InGa2Al5N8 [C222], neutral H interstitial, 32-atom cell, from the pure elements; r²SCAN; defect formation energy: 2.94 eV
GaIn5P4Sb2 [Cm], Pb replacing In (Pb(In)) (site 2 of 5), 1/15 substitution; MS-PBEl (remark: doubtful: it includes the strain energy of another functional's geometry); ΔE_sub: 1.27 eV
lanthanum copper fluoride (LaCu2F6) [C2/m], (010) face, t_film = 4.1 Å; GGA-PBEsol; surface energy per unit area: 0.31 J m⁻²
zirconium cobalt silicide (ZrCoSi2) [Immm], Nb replacing Zr (Nb(Zr)) (14-fold site), 1/8 substitution; HSE06; ΔE_sub: 1.70 eV
ordered Cd0.6Hg0.4Te [Cm], neutral Cd self-interstitial (Cd(i)), 30-atom simulation cell, with respect to the elemental phases; GGA-PBEsol; defect formation energy: 0.72 eV
La-Rh-Sn compound LaRh4Sn6 [I-42m], (001) face, t_film = 14.4 Å; HSEsol; N(E) within ~0.2 eV of EF: 0.419 states/eV per atom
Ge5Si [R32]; GFN1-xTB (tight binding); computed HOMO-LUMO energy gap ΔEHL: 0.059 eV
ordered AlTe0.25Se0.5S0.25 [P3m1], Bi replacing S (Bi(S)), 1/4 substitution; LDA (remark: doubtful: the moment doesn't fit the electron count, so bands are partly filled on this k-mesh); M_tot per cell: 0.562 μ_B; highest spin moment of any atom: 0.226 μ_B
K2Pb2AsSb [P3m1], (11-20) surface, 4.4 Å film; LDA; ionization potential (IP): 2.83 eV
Cu4La3P4O2 [I4/mmm], (101) face, t_film = 3.9 Å; N12 (remark: doubtful: it includes the strain energy of another functional's geometry); surface energy per unit area: 0.97 J m⁻²
MoW2Ge3Si3 [Fmm2], Al replacing Si (Al(Si)) (next to 1 Ge, 4 Mo, 4 Si and 1 W), 1/12 substitution; r2SCAN+SOC; N(E) within ~0.4 eV of EF: 0.199 states/eV per atom
gold mercury sulfide (AuHgS) [C2/m]; LDA; computed lowest direct band-gap energy E_dir: 0.751 eV
calcium copper gallium silicide (Ca2Cu4GaSi3) [P-4m2]; r²SCAN; N(E) within ~0.4 eV of EF: 0.380 states/eV per atom
Ge9C [R3m], Si substituting for Ge (site 8 of 9), 1 in 36; GFN1-xTB (tight binding); N(E) within ~0.4 eV of EF: 0.132 states/eV per atom
ruthenium silicide (Ru2Si) [C2/m], (001) face, t_film = 5.4 Å; HSE06; E_vac − EF: 4.52 eV
PdBr2 [P42/mnm], Se substituting for Br, 25% Se; rev-vdW-DF2; N(E) within ~0.4 eV of EF: 0.621 states/eV per atom
Fe-Co-Ga compound FeCo6Ga3 [P21/m], (010) face, t_film = 8.0 Å; GGA-PBEsol; E_vac − EF: 4.89 eV
Al3GaBAs5 [R3m], (11-20) face, t_film = 3.9 Å; r2SCAN+D4; computed Eg: 1.90 eV
MgSnGe2O6 [R3], sheet, 2 layers; GGA-PBEsol (remark: doubtful); ionization potential (IP): 5.86 eV
gold silver sulfide (AuAgS4) [P2/c], P replacing S (P(S)) (site 1 of 2), 1/16 substitution; r²SCAN; a: 8.038 Å; unit-cell parameter b: 4.203 Å; c lattice constant: 8.679 Å; mean distance between the dopant and the closest atom: 2.060 Å; change in average atomic volume: -0.323 %
ordered Zr2.5Ti2.5Ge3 [Amm2], As replacing Ge (As(Ge)) (site 1 of 4), 1/12 substitution; r²SCAN; N(E) within ~0.4 eV of EF: 0.594 states/eV per atom
AlB2-type tantalum diboride, W replacing Ta (W(Ta)), 1/8 substitution; optB86b-vdW; ΔE_sub: 1.73 eV
vanadium hafnium tantalum carbide (VHf2TaC4) [R-3m], (11-20) face, t_film = 6.3 Å; r2SCAN+SOC; N(E) within ~0.2 eV of EF: 0.359 states/eV per atom
CsIF6 [R-3], S substituting for F, 1 in 18; GGA-PBEsol; ΔE_sub: 4.38 eV
Al2Sc4As5Se [P1]; SOGGA; N(E) within ~0.4 eV of EF: 0.335 states/eV per atom; mixing energy relative to Sc6As5Se and Al6As5Se in the C2/m structure: 92.16 meV atom⁻¹
ZrHf6CN6 [Cm]; r²SCAN; a: 5.575 Å; unit-cell parameter b: 3.221 Å; c lattice constant: 18.48 Å
Cu3AsS4 [Pmn21]; r2SCAN+rVV10; computed largest spacing between adjacent energy levels near the Fermi level: 0.979 eV; computed HOMO-LUMO energy gap ΔEHL: 0.147 eV; vs experiment: band gap = 1.24 eV
calcium palladium phosphide (CaPd4P2) [P42/mnm], La replacing Ca (La(Ca)), 1/4 substitution; r2SCAN+SOC; ΔE_sub: -0.75 eV
W2SeTe3, V substituting for W (next to 2 Se and 4 Te) in a sheet, 1 in 12; r²SCAN; a: 3.498 Å; unit-cell parameter b: 6.055 Å; separation of the outermost nuclei along the surface normal: 3.683 Å; average of the 6 shortest interatomic distances from the doping site: 2.631 Å; per-atom area change ΔA/A0: 0.105 %
Co-Zn-Ga compound Co4ZnGa3 [R-3m], (11-20) face, t_film = 10.0 Å; r²SCAN (remark: doubtful: the cells may be in different spin or electronic states, so their differences needn't come from the stated change); N(E) within ~0.2 eV of EF: 0.646 states/eV per atom
Zr2RuPtGe2 [Pmc21]; vdW-DF; N(E) within ~0.4 eV of EF: 0.606 states/eV per atom
ScIBr [P21/m], Se replacing Br (Se(Br)), 1/8 substitution; rVV10; ΔE_sub: -0.15 eV